Computed values

cubic Pt3S2O2 (space group P4_232); GGA-PBEsol; volume 16.2 Å³/atom
monoclinic GdCuAl4Ge2 (space group C2/m); MACE-MPA-0 (machine-learned potential); volume 19.2 Å³/atom
tetragonal SrScPt2Zn (space group I-4m2); r²SCAN; volume 21.2 Å³/atom
trigonal Ti2NbAl3 (space group P-3m1); PET-OMAD-S (machine-learned potential); volume 16.1 Å³/atom
triclinic TlHgInBrCl5 (space group P1); LDA (remark: doubtful: it relaxed to a cell whose proportions differ from the given one's by over 8%); volume 27.6 Å³/atom
HfP2O6F2 (space group P-3m1); r2SCAN+D3(BJ)-ATM; volume 13.7 Å³/atom
trigonal erbium oxyselenide (space group P-3m1); GGA-PBEsol; volume 16.5 Å³/atom; vs expt.: volume = 16.79 Å³/atom (diffraction)
orthorhombic CaInClBr2 (space group Cmcm); HSE; volume 32.3 Å³/atom